hexagonal TiTe<sub>2</sub> (titanium telluride) (space group #186), 2D form, 2 layers thick; DFT (LDA) (remark: doubtful: the result may have an error that comes from the set-up or the analysis); work function: 5.2 eV; vs measured: TiTe2 (1T-CdI2 type, P-3m1): work function 5.5 eV ((001) face, very-low-energy electron diffraction)
monoclinic Y<sub>5</sub>Ru<sub>2</sub>O<sub>12</sub> (yttrium ruthenium oxide) (space group #12); DFT-r2SCAN; calculated E<sub>g</sub>: 0.7 eV
orthorhombic ZnSiO<sub>3</sub> (space group #62), V<sub>Si</sub><sup>0</sup>, 40-atom host supercell; DFT-r2SCAN (remark: doubtful: the cells may differ in a second way, such as a distortion that only some of them made, so their differences needn't come from the stated change); max. displacement of host atoms: 0.717 Å
gunningite (H<sub>2</sub>ZnSO<sub>5</sub>), V<sub>O</sub><sup>0</sup> (next to 1 H and 1 S), 36-atom host supercell; DD-PBE0; calculated widest band gap in the vicinity of the Fermi level: 7.440 eV; calculated E<sub>gap</sub> (HOMO-LUMO): 7.440 eV
(110) monoclinic La<sub>2</sub>Si<sub>2</sub>O<sub>7</sub> surface (space group #12), 17.0 Å thick layer; DFT-PBEsol; electron affinity (EA): 1.5 eV
tetragonal MgCd<sub>4</sub>O<sub>5</sub> (magnesium cadmium oxide) (space group #87); vdW-DF-C09; density of states within about 0.4 eV of the Fermi energy: 0.189 states/eV per atom
monoclinic Pb<sub>8</sub>Se<sub>5</sub>Te<sub>3</sub> (space group #10); DFT-HSE06; calculated widest band gap in the vicinity of the Fermi level: 0.705 eV; calculated E<sub>gap</sub> (HOMO-LUMO): 0.705 eV
LuFe4Al8 (space group I4/mmm), neutral Al-on-Fe antisite, 26-atom cell, from the pure elements; vdW-DF-C09 (remark: doubtful: it includes the strain energy of another functional's geometry); formation enthalpy: 0.7 eV
hexagonal ZnTe (zinc telluride) (space group #186), (10-10) surface plane, 3.7 Å thick layer; DFT-r2SCAN; average nearest-neighbor distance: 2.569 Å; film thickness (nucleus to nucleus): 2.492 Å; minimum distance between any two atoms: 2.567 Å
BiRhBr6 (space group C2), sheet, 2 layers; HSE06+D3; electron affinity (EA): 4.5 eV
Mg2ZnSSe2 (space group Cmc21), (100) surface, 12.3 Å film; DFT-HSE06; VBM depth below vacuum: 6.7 eV
tetragonal CdSnS<sub>2</sub> (cadmium tin sulfide) (space group #123), Cd<sub>i</sub><sup>0</sup>, 32-atom host supercell; r²SCAN+rVV10; max. displacement of host atoms: 0.606 Å
(0001) C40 TaGe<sub>2</sub> surface, 9.0 Å thick layer; DFT-PBEsol; work function: 4.4 eV
(100) orthorhombic Zn<sub>3</sub>Cd<sub>2</sub>S<sub>3</sub>Se<sub>2</sub> surface (space group #44), 6.0 Å thick layer; WC (remark: doubtful: it includes the strain energy of another functional's geometry); surface energy γ: 0.5 J m⁻²
(11-20) rhombohedral AlFeMnMoV surface (space group #160), 8.1 Å thick layer; HISS; density of states within about 0.2 eV of the Fermi energy: 0.464 states/eV per atom
Tl4Ga4S6TeSe (space group Cm); optB88-vdW (remark: doubtful: it includes the strain energy of another functional's geometry); excess enthalpy over a mechanical mixture of Pm Tl<sub>2</sub>Ga<sub>2</sub>S<sub>3</sub>Te and Pm Tl<sub>2</sub>Ga<sub>2</sub>S<sub>3</sub>Se: 3.022 meV per atom
(11-20) rhombohedral Cd<sub>3</sub>Mg<sub>2</sub>Se<sub>3</sub>Te<sub>2</sub> surface (space group #160), 4.4 Å thick layer; TM; electron affinity (EA): 3.4 eV
FeCoP4 (space group P2/m), B substituting for P (next to 2 Co, 1 Fe and 1 P), 1 in 16; DFT-PBEsol; energy of substitution: 2.0 eV
rhombohedral Zr<sub>2</sub>VFe<sub>3</sub> intermetallic (space group #166); DFT-r2SCAN (remark: doubtful); density of states within about 0.4 eV of the Fermi energy: 0.779 states/eV per atom; spin polarization ratio near the Fermi energy: 19.64 %; largest on-site spin moment: 2.447 μ_B
cubic Co<sub>7</sub>Al intermetallic (space group #225), V<sub>Al</sub><sup>0</sup>, 32-atom simulation cell, Al-rich chemical potentials; DFT-HSE06 (remark: doubtful: it includes the strain energy of another functional's geometry); formation enthalpy: 3.0 eV
orthorhombic TlMgKSiTe<sub>4</sub> (space group #23), Br<sub>Te</sub>, site fraction 1/16; vdW-DF-C09; calculated E<sub>gap</sub> (HOMO-LUMO): 0.290 eV
monoclinic CsAlSe<sub>2</sub> (cesium aluminum selenide) (space group #15), (001) surface plane, 16.6 Å thick layer; DFT-HSE06; calculated E<sub>g</sub>: 3.5 eV
trigonal InSb (indium antimonide) (space group #156), Se<sub>In</sub>, site fraction 1/18; DFT-r2SCAN; lattice constant a: 4.642 Å; lattice constant c: 7.604 Å; average nearest-neighbor distance at the 4-coordinate dopant site: 2.894 Å; relative change in volume per atom: 0.716 %
zinc-blende ZnSe (space group F-43m), Sn substituting for Se, 1 in 16; vdW-DF-cx; cell spin magnetic moment: 2 μ_B; largest on-site spin moment: 0.830 μ_B